Simulation summary

When unstrained LiTaO3 (R3c) is measured, the volume is 10.56 Å³/atom (diffraction). LiNbO3-type LiTaO<sub>3</sub> (+0.8% [0001] uniaxial strain) was studied in PBEsol, where its atomic volume equals 10.5 Å³ per atom.
Ga<sub>4</sub>P<sub>3</sub>N (space group P-43m, No. 215) was studied in GFN1-xTB (tight binding), where its G<sub>Hill</sub> equals 40.37 GPa, its Hill-averaged Young's modulus equals 102.0 GPa, its single-crystal elastic constant C11 equals 110.5 GPa, its single-crystal elastic constant C12 equals 52.57 GPa, its single-crystal elastic constant C44 equals 50.41 GPa and its ν<sub>VRH</sub> equals 0.264.
Within SevenNet-0 (machine-learned potential), Sc<sub>2</sub>In<sub>2</sub>GaN<sub>5</sub> (space group Imm2, No. 44) is found to have a lowest zone-centre optic mode frequency (negative when imaginary) of -118.0 cm^-1.
Cd<sub>2</sub>MgSe<sub>3</sub> (space group P3m1, No. 156) (+1.5% [1-100] uniaxial strain) was studied in PBEsol, where its mean transverse normal strain equals -0.537 %.
GeSi<sub>7</sub> (space group P-43m, No. 215) was studied in r²SCAN, where its length of lattice vector a equals 5.465 Å, its mass per unit volume equals 2.740 g/cm³ and its mean nearest-neighbour distance equals 2.362 Å.
GeSi<sub>9</sub> (space group R3m, No. 160) (biaxially strained by -0.75% in the (0001) plane) was studied in PBE, where its length of lattice vector a equals 3.857 Å, its c lattice constant equals 47.69 Å, its mass per unit volume equals 2.639 g/cm³, its mean nearest-neighbour distance equals 2.364 Å, its shortest Ge–neighbor distance in the first coordination shell equals 2.383 Å and its maximum first-shell bond length around germanium equals 2.421 Å.
Within PBE, IrCo<sub>3</sub>GeSi<sub>3</sub> (space group R3, No. 146) (at 2.5 GPa) is found to have an atomic volume of 11.8 Å³ per atom.
A two-dimensional (2D) nanosheet of Sb<sub>2</sub>S<sub>3</sub> (+2% in-plane uniaxial strain perpendicular to the shortest lattice vector) was studied in LDA, where its E<sub>vac</sub> − E<sub>CBM</sub> equals 4.45 eV.
Lu<sub>2</sub>Pb<sub>2</sub>O<sub>7</sub> (space group C2/m, No. 12) was studied in SevenNet-l3i5 (machine-learned potential), where its lowest zone-centre optic mode frequency (negative when imaginary) equals -122.6 cm^-1.
As measured, unstrained Pd3Fe (Cu3Au type, Pm-3m) has a saturation moment per atom of 1.09 μB (0 K, ordered state). Within SCAN, Pd<sub>3</sub>Fe (space group Pm-3m, No. 221) (in the unit cell of Co<sub>3</sub>Fe) is found to have a net magnetic moment μ of 1.10 Bohr magnetons per atom.
Experiment gives Ga2O3 (C2/m) a band gap of 4.8 eV. β-Ga<sub>2</sub>O<sub>3</sub> was studied in PBE0@PBE, where its calculated E<sub>gap</sub> equals 4.42 eV.
Within r²SCAN, Mg<sub>2</sub>AgPt (space group Fm-3m, No. 225) (at 8 GPa) is found to have a lowest zone-centre optic mode frequency (negative when imaginary) of 111.3 cm^-1.
Cd3ZnS4 (space group P-43m) was studied in CHGNet 0.3.0 (machine-learned potential), where its atomic volume equals 24.7 Å³ per atom.
CeHf (space group R-3m, No. 166) was studied in LDA, where its density of states within about 0.2 eV of the Fermi energy equals 2.454 states/eV per atom and its Fermi velocity averaged over the Fermi surface equals 2.647 10⁵ m/s.
As measured, unstrained AgBiSe2 (R-3m) has a volume of 24.77 Å³/atom (diffraction). beta-AgBiSe<sub>2</sub> (biaxially strained by -1.2% in the (11-20) plane) was studied in PBEsol, where its atomic volume equals 24.2 Å³ per atom.
Within GW (G0W0@PBE), InAlPSb (space group Pmm2, No. 25) is found to have a calculated direct band gap of 0.669 eV.
TaSiGe2 (space group P3m1) was studied in PBE, where its total density of states (TDOS) at E<sub>F</sub> equals 0.804 states/eV per atom and its Fermi velocity averaged over the Fermi surface equals 2.412 10⁵ m/s.
CuAl<sub>5</sub> (space group R-3c, No. 167) was studied in MACE-MPA-0 (machine-learned potential), where its formation enthalpy equals 0.00 eV/atom.
Fe<sub>2</sub>CoNiB<sub>4</sub> (space group Pm, No. 6) (biaxially strained by -2% in the (001) plane) was studied in PBE, where its density of states within about 0.2 eV of the Fermi energy equals 0.489 states/eV per atom, its near-E<sub>F</sub> spin polarization equals -54.91 %, its max. atomic spin moment m<sub>s</sub> equals 0.949 μ_B, its strain-induced change in total energy equals 8.238 meV atom⁻¹ and its half-trace of the in-plane stress tensor (compression negative) equals -8.410 GPa.
Y<sub>4</sub>As<sub>2</sub>S<sub>3</sub> (space group P-6m2, No. 187) was studied in PBEsol, where its K<sub>0</sub> equals 70 GPa.
Within PBE, NiAl<sub>5</sub> (space group C2/m, No. 12) is found to have a length of lattice vector a of 14.13 Å, a b of 2.850 Å, a c lattice constant of 4.735 Å, a mass per unit volume of 3.573 g/cm³, a mean nearest-neighbour distance of 2.665 Å and a β angle of the conventional unit cell of 109.3 °.
Within AM05, FeNi (space group Pm-3m, No. 221) is found to have a formation enthalpy of 0.10 eV/atom.
Within PET-OMat-S (machine-learned potential), PtSeTe (space group P3m1, No. 156) (remark: doubtful: it includes the strain energy of another functional's geometry) is found to have a formation enthalpy of -0.40 eV/atom.
BePb3S3Se (space group R3m) was studied in RPBE, where its calculated direct band gap equals 1.121 eV.